Simulation summary

As measured, PdS2 (Pbca) has a volume of 18.99 Å³/atom (diffraction). At the OFR2 level, orthorhombic palladium disulfide shows a volume of 19.4 Å³ per atom.

When FeGe2 (I4/mcm) is measured, a = 5.899, c = 4.991 Å (Fe2B type). At the revPBE+D3 level, CuAl2-type iron digermanide shows a lattice constant a of 5.811 Å and a lattice constant c of 4.860 Å.

When CsTa3O6(SeO3)2 (P-3m1) is measured, a = 5.515, c = 10.571 Å (293 K, diffraction). According to revPBE, CsTa₃O₆(SeO₃)₂ (No. 164) has a lattice constant a of 5.620 Å and a lattice constant c of 11.337 Å.

According to r²SCAN+D3, tetragonal TiRh (remark: in its own antiferromagnetic order) has a net moment of 0.00 μB per atom.

Experiment gives SrFe12O19 (P63/mmc) a saturation moment per atom of 0.616 μB (M-type, magnetoplumbite, single crystal, 0 K). According to revPBE+D3, M-type hexaferrite SrM (remark: D3 may have made this false) has a net moment of 0.62 μB per atom.

Experiment gives LiInS2 (Pna21) a volume of 22.43 Å³/atom (diffraction). At the r2SCAN level, orthorhombic lithium indium disulfide shows a volume of 22.9 Å³ per atom.

Experiment gives SrPbO3 (Pnma) a formation enthalpy of -949.4 kJ/mol (powder, 298.15 K, isoperibol solution calorimetry in 6M HCl). At the HSE06 level, orthorhombic strontium metaplumbate (No. 62) shows an energy of formation of -1.73 eV per atom.

In experiments on BiOCl (P4/nmm), the volume is 18.49 Å³/atom (293 K, diffraction). At the revTPSS level, bismoclite (bismuth(III) oxychloride) shows a volume of 18.9 Å³ per atom.

At the PBEsol level, Mg10Si3O14(OH)4 (Pnn2) shows an elastic constant C33 of 272 GPa, an elastic constant C44 of 85.9 GPa and an elastic constant C66 of 85.4 GPa.

As measured, Bi7O5F11 (C2) has a band gap of 4.05 eV (UV-vis diffuse reflectance). According to HSEsol, Bi₇O₅F₁₁ (No. 5) has a calculated band gap of 5.29 eV.

When TaV2 (Fd-3m) is measured, the shear modulus is 47.8 GPa (10 K, resonant ultrasound spectroscopy) and the Poisson's ratio is 0.375 (300 K, resonant ultrasound spectroscopy). When TaV2 (alloy, Im-3m) is measured, the Young's modulus is 143.8 GPa (295 K, resonant ultrasound spectroscopy). At the MS2 level, C15 TaV₂ shows an isotropic shear modulus of 35.1 GPa, an isotropic Young's modulus of 99.9 GPa, an isotropic Poisson's ratio of 0.422, an elastic constant C11 of 267 GPa, an elastic constant C12 of 187 GPa and an elastic constant C13 of 187 GPa.

In the lab, CaWO4 (I41/a) shows a static permittivity of 10 (ceramic, microwave frequency, sintered 1150 C). At the PBE+U level, CaWO₄ (calcium wolframate) (No. 88) shows a static permittivity of 11.7.

According to revPBE, Cr2GaC (P63/mmc) has a spin moment of Cr of 0.81 μB.

Measurements on Ba (Im-3m) find a longitudinal speed of sound of 2.16 km/s, a transverse speed of sound of 1.16 km/s (W type (bcc)) and a Debye temperature of 110 K (bcc). At the LDA level, Ba (elemental barium) (No. 229) shows a longitudinal speed of sound of 2.11 km/s, a transverse speed of sound of 1.24 km/s and a Debye temperature of 103 K.

Measurements on CuGaO2 (Pna21) find a band gap of 1.47 eV (powder, diffuse reflectance absorption edge). According to HSEsol, delafossite copper(I) gallium oxide has a calculated least direct gap of 3.94 eV.

In the lab, BaSO4 (Pnma) shows a volume of 14.44 Å³/atom (diffraction). According to MS2, barite (barium sulphate) has a volume of 14.5 Å³ per atom.

Experimentally, KNbO3 (Amm2) has a bulk modulus of 142 GPa (high-pressure X-ray diffraction). At the RPBE level, KNbO₃ (potassium metaniobate) (No. 221) shows a bulk modulus of 163 GPa.

When Zr2Ga (I4/mcm) is measured, the formation enthalpy is -160 kJ/mol (give or take 0.022, by direct synthesis calorimetry). At the optB88-vdW level, Zr₂Ga (No. 140) shows an energy of formation of -0.46 eV per atom.

At the optB86b-vdW level, Mo₂BC (molybdenum boron carbide) (No. 63) shows an elastic constant C33 of 569 GPa, an elastic constant C44 of 171 GPa and an elastic constant C66 of 178 GPa.

At the r²SCAN+rVV10 level, alpha-germanium(II) selenide (No. 62) shows a static permittivity of 19.1.

In experiments on Ca4GdO(BO3)3 (Cm), the size of the birefringence is 0.035 (single crystal, at 532 nm). At the PBE level, Ca4GdO(BO3)3 (Cm) (remark: of the electrons alone, at long wavelengths) shows a refractive index of 1.80 and a birefringence of 0.0355.

According to r²SCAN+rVV10, Mn₂ZnAs₂ (No. 164) has a spin moment of Mn of 3.92 μB.

At the HSE06 level, EuGa₂Se₄ (No. 70) (using the r2SCAN-rVV10 relaxed structure) shows a calculated band gap of 2.11 eV.

According to PBE+D3, cubic SrTiO3 (Pm-3m) (remark: the highest of several) has a LO phonon at Γ of 757 cm⁻¹.